First-principles data

Within HSE06 hybrid DFT, the rubidium gold copper selenide Rb2AuCuSe2 in C2/m, no. 12 (+1% strain applied along the [001] axis) is found to have a calculated energy gap of 2.37 eV.
Heusler ScPd2In was studied in r2SCAN meta-GGA, where its calculated energy gap equals 0.00 eV.
the beryllium zinc telluride BeZnTe2 in R3m, no. 160 ((0001) biaxial strain, ε = +1.2%) was studied in r²SCAN0, where its calculated energy gap equals 3.63 eV.
Within r2SCAN meta-GGA, ordered SnS0.25Te0.75 in C2/m, no. 12 (remark: doubtful: so small a gap may close between the k-points) is found to have a calculated energy gap of 0.02 eV.
the cadmium zinc selenide Cd2ZnSe3 in Cc, no. 9 was studied in revPBE0, where its calculated energy gap equals 2.42 eV. As measured, Cd2ZnSe3 (alloy, P63mc) has a band gap of 1.99 eV (295 K, photoluminescence).
Within HSE06 hybrid DFT, In2Ga2AsSb3 in Pm is found to have a calculated energy gap of 0.00 eV.
Within r2SCAN meta-GGA, C2 Mo3 N2 Zr1 in Pmmm, no. 47 (same cell size and shape as ZrNb3C2N2) is found to have a calculated energy gap of 0.00 eV.
Within HSE06 hybrid DFT, ordered Cd0.25Hg0.75Te in R3m, no. 160 is found to have a calculated energy gap of 0.18 eV.
Within HSE06 hybrid DFT, the barium calcium gallium oxide Ba2CaGaO in P4/mmm, no. 123 is found to have a calculated energy gap of 0.00 eV.
HfZrSe2Te2 in Cm (+3% biaxial strain in the (100) plane, other dimensions held) was studied in optB86b-vdW (remark: doubtful: the gap is so narrow that the bands may be crossed or inverted), where its calculated energy gap equals 0.11 eV.
Within mTASK, the cesium indium oxide CsInO2 in R-3m, no. 166 (same cell size and shape as RbInO2) is found to have a calculated energy gap of 4.09 eV.
Within MS-B86bl, As1 Mg2 N3 in Cmc2_1, no. 36 is found to have a calculated energy gap of 2.83 eV.
B2 Ca1 S4 in Cccm, no. 66 was studied in r2SCAN meta-GGA, where its calculated energy gap equals 2.50 eV.
Within WC, Ag1 Ga1 O8 Se2 in C2/m, no. 12 (-3% equibiaxial strain in (001), other strain components zero) is found to have a calculated energy gap of 1.36 eV.
Within HSE06 hybrid DFT, VZn2Al in P4/mmm is found to have a calculated energy gap of 0.00 eV.
Within HSE06 hybrid DFT, Cd1 Cu2 O8 V2 Zn1 in C2/m, no. 12 (+4.5% equibiaxial strain in (001), other strain components zero) is found to have a calculated energy gap of 2.33 eV.
C4 Si2 Ti1 W1 in P3m1, no. 156 was studied in GGA-PBEsol, where its calculated energy gap equals 0.00 eV.
intermetallic MoRu4Co in R3, no. 146 ((0001) biaxial strain, ε = +0.8%) was studied in DFT-LDA, where its calculated energy gap equals 0.00 eV.
Al7 N2 P5 in R3m, no. 160 was studied in DFT-LDA, where its calculated energy gap equals 0.25 eV.
Cd3Hg2Zn3S8 in P3m1 (-3% biaxial strain in the (0001) plane) was studied in HSE06 hybrid DFT, where its calculated energy gap equals 1.49 eV.
the nickel palladium silicide NiPd3Si8 in Pm-3m, no. 221 was studied in DFT-LDA, where its calculated energy gap equals 0.00 eV.
Within HSE12s, cubic double perovskite Sr2MnWO6 is found to have a calculated energy gap of 2.68 eV.
Within r²SCAN+rVV10, PbHgBr2I2 in C2/m is found to have a calculated energy gap of 1.59 eV.
Within M06-SX, Hg2 Mg2 S1 Se3 in Pm, no. 6 is found to have a calculated energy gap of 1.66 eV.